{"compound": "EuFe2Ga9", "space_group": "P6/mmm, hexagonal", "method": "PBE+U", "net moment [μB/atom]": 0.6}
{"compound": "YSc4InN6", "space_group": "Cm, monoclinic", "method": "PET-OMAD-S+D3(BJ) (machine-learned potential)", "energy of formation [eV/atom]": -1.8}
{"compound": "quaternary Heusler MnFeCoGe", "method": "optB88-vdW", "volume [Å³/atom]": 12}
{"compound": "Ni", "method": "LDA", "volume [Å³/atom]": 10, "observed": "volume 10.94 Å³/atom (293 K, diffraction)"}
{"compound": "CdZnCl4", "space_group": "C2/m, monoclinic", "system": "+2.4% (100) biaxial strain, out-of-plane dimension fixed", "method": "PBE+D3(BJ)", "energy relative to the unstrained cell [meV/atom]": 6.000, "mean in-plane stress, positive in tension [GPa]": 1.964}
{"compound": "MnFePt2", "space_group": "Pmmm", "method": "PBEsol", "remark": "not the ground state", "density of states within about 0.2 eV of the Fermi level [states/eV per atom]": 0.897, "spin polarisation near the Fermi level [%]": -37.66, "largest spin moment on one atom [μB]": 3.511}
{"compound": "Pd3Au5", "space_group": "I4/mmm, tetragonal", "method": "PET-OMat-S (machine-learned potential)", "energy of formation [eV/atom]": -0.1}
{"compound": "LiBi8InTe14", "space_group": "P2/m", "method": "PBE+D3(BJ)", "lattice constant a [Å]": 7.532, "lattice constant b [Å]": 4.375, "lattice constant c [Å]": 23.47, "density [g/cm³]": 7.684, "mean distance to the nearest neighbour [Å]": 3.040, "β of the conventional cell [°]": 90.01}
{"compound": "ZrPtS4", "space_group": "P2/m", "system": "-2% uniaxial strain along [010]", "method": "PBE+D3(BJ)", "energy relative to the unstrained cell [meV/atom]": 3.821, "uniaxial stress, positive in tension [GPa]": -3.066}
{"compound": "tetragonal BaMoO4", "method": "LDA", "calculated smallest direct gap [eV]": 3.930, "observed": "optical gap 4.47 eV (scheelite, powder, ball-milled 30 min at 850 rpm, crystallite size 27 nm, UV-Vis absorption)"}
{"compound": "GaScInN3", "space_group": "P3m1", "method": "PBE", "hole mass (harmonic mean over directions) [m_e]": 0.655, "shear modulus (Hill average) [GPa]": 91.61, "Young's modulus (Hill average) [GPa]": 235.8, "elastic constant C11 [GPa]": 342.1, "elastic constant C12 [GPa]": 129.5}
{"compound": "Mn3Fe9Co4", "space_group": "Pmmm, orthorhombic", "system": "uniaxial strain ε = +0.75% along [001]", "method": "PBE", "net moment [μB/atom]": 2.1}
{"compound": "Cs2RbInF6", "space_group": "Fm-3m, cubic", "method": "PBEsol", "lattice constant a [Å]": 9.428, "density [g/cm³]": 4.598, "mean distance to the nearest neighbour [Å]": 2.389}
{"compound": "KScAu2Al2", "space_group": "Cm", "method": "PBE", "volume [Å³/atom]": 22}
{"compound": "Fe5Si3", "space_group": "P63/mcm, hexagonal", "system": "biaxially strained by -2.4% in the (0001) plane", "method": "PET-OMat-S (machine-learned potential)", "energy relative to the unstrained cell [meV/atom]": 16.16, "mean in-plane stress, positive in tension [GPa]": -9.771}
{"compound": "InGa3Te4", "space_group": "P3m1, trigonal", "system": "biaxially strained by +1.6% in the (0001) plane", "method": "PBE+D3(BJ)", "lattice constant a [Å]": 4.199, "lattice constant c [Å]": 16.55, "density [g/cm³]": 5.483, "mean distance to the nearest neighbour [Å]": 2.638, "shortest distance from In to its first shell of neighbours [Å]": 2.612, "longest distance from In to its first shell of neighbours [Å]": 2.825}
{"compound": "Hf3Cu4Ge2", "space_group": "P-62m", "method": "LAK", "remark": "doubtful: it includes the strain energy of another functional's geometry", "energy of formation [eV/atom]": -0.4}
{"compound": "TaP4", "space_group": "P4/mmm", "method": "MACE-MPA-0 (machine-learned potential)", "volume [Å³/atom]": 17}
{"compound": "CdCl2", "space_group": "P-3m1, trigonal", "method": "PET-OMat-S (machine-learned potential)", "remark": "doubtful: it includes the strain energy of another functional's geometry", "energy of formation [eV/atom]": -1.3, "observed": "CdCl2 (R-3m): formation enthalpy -389 kJ/mol, or -1.344 eV/atom (298 K)"}
{"compound": "Ca2YTaF12", "space_group": "C222, orthorhombic", "method": "PET-MAD-S 1.6 (machine-learned potential)", "energy of formation [eV/atom]": -4.0}
{"compound": "MgGaP2C2", "space_group": "Pmm2, orthorhombic", "method": "PET-OMAD-S (machine-learned potential)", "energy of formation [eV/atom]": 0.2}
{"compound": "Ti4Co7Al6", "space_group": "Im-3m, cubic", "method": "PBEsol", "density [g/cm³]": 5.778, "mean distance to the nearest neighbour [Å]": 2.440, "lattice constant a [Å]": 7.607, "mean distance from the Al site to its 5 nearest neighbours [Å]": 2.392}
{"compound": "Ti2Cl3Br3", "system": "sheet, biaxially strained in plane by +1%", "method": "PBEsol", "remark": "doubtful", "electron affinity [eV]": 5.0}
{"compound": "RuPt2Ni3Si3", "space_group": "Amm2, orthorhombic", "method": "SevenNet-l3i5 (machine-learned potential)", "energy of formation [eV/atom]": -0.6}
{"compound": "Pt4SiGe3", "space_group": "Pm, monoclinic", "system": "+1% (010) biaxial strain, out-of-plane dimension fixed", "method": "MACE-MPA-0 (machine-learned potential)", "energy relative to the unstrained cell [meV/atom]": 3.452, "mean in-plane stress, positive in tension [GPa]": 3.243}
{"compound": "LiScS2", "space_group": "R-3m, rhombohedral", "system": "-3% (0001) biaxial strain, out-of-plane dimension fixed", "method": "PBE+D3(BJ)-ATM", "remark": "without LO-TO splitting", "top optical phonon [cm-1]": 393}
{"compound": "YTaO4", "space_group": "P21", "system": "+2.4% biaxial strain in the (001) plane", "method": "PBE", "remark": "doubtful", "hole mass (harmonic mean over directions) [m_e]": 2.132}
{"compound": "ZrN", "space_group": "P63/mmc", "system": "+1% uniaxial strain along [0001], other dimensions held", "method": "PBEsol", "remark": "doubtful", "mean Fermi velocity [10⁵ m/s]": 4.722}
{"compound": "cubic ScPb2TaO6", "method": "PBEsol", "volume [Å³/atom]": 13}
{"compound": "K2PtCl6-type Rb2WCl6", "method": "PET-MAD-S 1.6 (machine-learned potential)", "longitudinal speed of sound in a polycrystal [km/s]": 2.397, "transverse speed of sound in a polycrystal [km/s]": 1.212, "elastic Debye temperature [K]": 134.9}
{"compound": "Tl3AsS3", "space_group": "R3m, rhombohedral", "method": "PET-OMAD-S (machine-learned potential)", "volume [Å³/atom]": 26, "observed": "volume 26.41 Å³/atom (diffraction)"}
{"compound": "NiZnGa4", "space_group": "C2/m, monoclinic", "system": "biaxially strained by -2.25% in the (001) plane", "method": "WC", "density of states within about 0.2 eV of the Fermi level [states/eV per atom]": 0.321}